Calculated properties

| formula | space group | case | method | result | expt. |
|---|---|---|---|---|---|
| V3TiO8 | Imm2 | - | PET-OMat-S (machine-learned potential) | energy relative to the Cmmm order -0.987 meV/atom | - |
| Sn2S3Se | Pm | ε_biax = +3% in the (100) plane | PBE+D3(BJ) | lattice constant a 5.661 Å; lattice constant b 3.820 Å; lattice constant c 6.608 Å; density 4.794 g/cm³; mean distance to the nearest neighbour 2.633 Å; shortest distance from Se to its first shell of neighbours 2.721 Å | - |
| AgNaO | I4/mmm | +2% [001] uniaxial strain | optB88-vdW | calculated band gap 1.25 eV | - |
| cubic ZnS | - | ε_biax = +1% in the (111) plane | DFT-r2SCAN | volume 19.8 Å³/atom | unstrained ZnS (F-43m): volume = 20.51 Å³/atom (diffraction) |
| ZnHgS2 | P2 | +2.4% [001] uniaxial strain | DFT-PBEsol | energy relative to the unstrained cell 2.426 meV/atom; uniaxial stress, positive in tension 1.699 GPa | - |
| AlNbO4 | P-4m2 | - | DFT-PBE | energy of formation -2.62 eV/atom | - |
| ScYSi2O7 | C2 | - | DFT-PBEsol | bulk modulus 150 GPa | - |
| Sn3Si2C3 | Pm | - | DFT-PBEsol | density 5.518 g/cm³; mean distance to the nearest neighbour 1.921 Å; lattice constant a 5.226 Å; lattice constant b 3.603 Å; lattice constant c 7.166 Å; β of the conventional cell 91.02 ° | - |
| AgCuAl | I4mm | at 16 GPa | DFT (LDA) | density of states within about 0.2 eV of the Fermi level 0.207 states/eV per atom; mean Fermi velocity 11.04 10⁵ m/s | - |
| NaCrO2 | C2/m | -3% biaxial strain in the (001) plane | DFT-PBEsol | hole mass (harmonic mean over directions) 2.212 m_e; largest spin moment on one atom 2.615 μB; energy relative to the unstrained cell 17.99 meV/atom; mean in-plane stress, positive in tension -9.606 GPa | - |
| Al2AsSb | R3m | +0.75% biaxial strain in the (0001) plane | DFT (LDA) | calculated band gap 0.39 eV | - |
| SnHf3O8 | I-42m | - | HSE06@PBE | calculated smallest direct gap 5.351 eV | - |
| Ti4HfN5 | Immm | under an applied pressure of 2 GPa | MACE-MPA-0 (machine-learned potential) | volume 10.0 Å³/atom | - |
| MgP2Mo2O10 | P1 | - | DFT-PBE | energy of formation -2.14 eV/atom | - |
| Ge2SeTe | - | ultrathin sheet, in-plane uniaxial ε = -2%, ⊥ shortest lattice translation | LDA+SOC | hole mass (harmonic mean over directions) 0.199 m_e | - |
| Ga5PAs4 | R3m | - | r2SCAN+D3(BJ) | calculated band gap 0.81 eV | Ga5PAs4 (alloy, F-43m): band gap = 1.62 eV (300 K) |